We ran r2SCAN meta-GGA on monoclinic ordered NaLaSe1.5S0.5 [Cm, No. 8] and found that its average ε∞ is 5.172 and its mean long-wavelength refractive index is 2.274.
We ran r²SCAN+D3(BJ)-ATM on monoclinic As2 In4 N1 Sb1 [Pm, No. 6] and found that its volume per atom is 25.8 Å³ per atom.
We ran vdW-DF2 on trigonal Ag2 Ca1 Se2 [P-3m1, No. 164] and found that its bulk elastic modulus is 44 GPa.
When rhombohedral In3 S2 [R-3m, No. 166] is calculated with r2SCAN meta-GGA, the frequency of the lowest Γ-point optical mode (negative values denote imaginary frequencies) is 36.45 cm^-1.
We ran BEEF-vdW on monoclinic Sb2 Se2 Sn2 Te3 [Cm, No. 8] and found that its volume per atom is 33.8 Å³ per atom.
When hexagonal Al [P6/mmm, No. 191] is calculated with r²SCAN+rVV10, the D(E) averaged from about 0.2 eV below to about 0.2 eV above EF is 0.384 states/eV per atom and the avg. Fermi velocity vF is 15.00 10⁵ m/s.
We ran DFT (PBEsol) on hexagonal C2 S1 Zr3 [P63/mmc, No. 194] (remark: without LO-TO splitting) and found that its highest-frequency Γ mode without LO–TO splitting is 585 cm^-1.
When PbZn3TeSeS2 [Pm] is calculated with DFT (PBEsol), the average ε∞ is 8.628 and the mean long-wavelength refractive index is 2.937.
When trigonal Al2 Mg2 S2 Se3 [P-3m1, No. 164] is calculated with PBEsol+D3(BJ), the volume per atom is 20.9 Å³ per atom.
When black phosphorus (P) (-0.75% uniaxial strain parallel to [100]) is calculated with rVV10 (remark: without LO-TO splitting), the highest-frequency Γ mode without LO–TO splitting is 456 cm^-1. In the lab, unstrained P (orthorhombic A17 black phosphorus, Cmce) shows a highest zone-centre phonon of 467 cm⁻¹ (Raman).
We ran DFT (PBEsol) on orthorhombic TiPd martensite ((100) plane strained biaxially by -1.2%) and found that its volume per atom is 14.9 Å³ per atom. Experimentally, unstrained TiPd (Pm-3m) has a volume of 16.08 Å³/atom (diffraction).
When rhombohedral Au3 K1 Na2 P1 Sb1 [R3m, No. 160] is calculated with SCAN, the calculated VBM–CBM gap is 0.35 eV.
When Li4AgAu3Se4 [C2/m] is calculated with HSE06 hybrid DFT (remark: doubtful: it relaxed to a cell whose proportions differ from the given one's by over 8%), the volume per atom is 22.2 Å³ per atom.
When rhombohedral Hf2 Ir1 Mn3 [R-3m, No. 166] ((11-20) plane strained biaxially by -3%) is calculated with HSE06 hybrid DFT (remark: not the ground state), the net magnetization is 1.38 μB per atom.
When orthorhombic C1 Co2 [Pnnm, No. 58] ((001) plane strained biaxially by -1.5%) is calculated with r2SCAN meta-GGA, the D(E) averaged from about 0.2 eV below to about 0.2 eV above EF is 0.855 states/eV per atom, the strain energy per atom is 5.817 meV per atom and the average of the two in-plane principal stresses (tension taken as positive) is -7.210 GPa.
When trigonal Pt3 S6 Te2 Ti1 [P3m1, No. 156] is calculated with r²SCAN+rVV10, the net magnetization is 0.04 μB per atom.
When monoclinic S3 Se1 Te2 Zr3 [Cm, No. 8] ((001) plane strained biaxially by +1.5%) is calculated with optPBE-vdW, the calculated VBM–CBM gap is 0.29 eV.
When VCoGe [P63/mmc] (-0.8% biaxial strain in the (0001) plane) is calculated with AM05, the strain energy per atom is 2.281 meV per atom and the average of the two in-plane principal stresses (tension taken as positive) is -3.697 GPa.
When tetragonal Ca1 Sn1 Te2 [P4/mmm, No. 123] is calculated with DFT-LDA, the c33 is 131.8 GPa, the c44 is 12.69 GPa, the Hill-averaged Poisson ratio is 0.273, the longitudinal wave velocity of the polycrystalline aggregate is 3.882 km/s, the transverse elastic wave velocity in the polycrystal is 2.170 km/s and the elastic-constant Debye temperature TD is 230.1 K.
We ran optB88-vdW on La2O2Se [P-3m1] (at 1 GPa) and found that its calculated minimum direct band gap is 2.767 eV.
We ran HSE06 hybrid DFT on tetragonal Bi1 Ca2 O1 Sb1 Sr2 [I4mm, No. 107] (uniaxially strained by +2% along [001], zero transverse strain) and found that its calculated minimum direct band gap is 1.555 eV.
We ran vdW-DF2 on rhombohedral F6 Rb1 Ru1 [R-3m, No. 166] and found that its ΔHf is -2.43 eV per atom.
We ran PET-OMAD-S (machine-learned potential) on millerite (NiS) [R3m, No. 160] and found that its Voigt–Reuss–Hill shear modulus is 62.64 GPa, its aggregate Young's modulus Y (VRH) is 164.0 GPa, its c11 is 233.0 GPa, its c12 is 82.37 GPa, its c13 is 110.3 GPa and its c33 is 216.9 GPa.
When monoclinic K1 Rb1 Se4 Sr1 Zn2 [Cm, No. 8] is calculated with DFT (PBEsol), the electron band mass is 0.21 m0.
When tetragonal B2 Co1 Ni1 Sc1 [I-4m2, No. 119] is calculated with SevenNet-0 (machine-learned potential), the frequency of the lowest Γ-point optical mode (negative values denote imaginary frequencies) is 141.1 cm^-1.
We ran DFT (PBEsol) on cubic Ir1 Si2 [Fm-3m, No. 225] and found that its ΔHf is -0.56 eV per atom.
We ran optPBE-vdW on orthorhombic C3 Ge3 Si2 [Pmm2, No. 25] and found that its volume per atom is 14.8 Å³ per atom.
When hexagonal PtSn ((0001) plane strained biaxially by -1.5%) is calculated with HSE06 hybrid DFT, the D(E) averaged from about 0.2 eV below to about 0.2 eV above EF is 0.297 states/eV per atom, the avg. Fermi velocity vF is 12.55 10⁵ m/s, the strain energy per atom is 8.153 meV per atom and the average of the two in-plane principal stresses (tension taken as positive) is -4.125 GPa.
When monoclinic ordered Zn0.5Cd0.5S0.5Se0.5 [Cm, No. 8] (0.5 GPa) is calculated with vdW-DF, the calculated minimum direct band gap is 1.001 eV. In the lab, Zn0.5Cd0.5S0.5Se0.5 (wurtzite, P63mc) shows a band gap of 2.45 eV (film, 300 K, optical transmission).
When 1T-PtSe2 [P-3m1, No. 164] is calculated with DFT-LDA (remark: doubtful: it relaxed to a cell whose proportions differ from the given one's by over 8%), the volume per atom is 19.3 Å³ per atom. When PtSe2 (P-3m1) is measured, the volume is 20.18 Å³/atom (diffraction).
We ran r2SCAN meta-GGA on rhombohedral Al1 K1 Se2 [R-3m, No. 166] and found that its frequency of the lowest Γ-point optical mode (negative values denote imaginary frequencies) is 103.5 cm^-1, its lattice thermal conductivity (κxx + κyy + κzz)/3 at 300 K is 3.196 W/m-K, its κ_lat ⊥ c at 300 K is 3.427 W/m-K, its phonon thermal conductivity along the c-axis at 300 K is 2.733 W/m-K and its mean κ_lat of the monoisotopic crystal at T = 300 K is 3.246 W/m-K.
When cubic Ba2 O6 Sc1 Ta1 [Fm-3m, No. 225] (fixed Ba2FeTaO6 cell) is calculated with r2SCAN meta-GGA (remark: without LO-TO splitting), the highest-frequency Γ mode without LO–TO splitting is 862 cm^-1.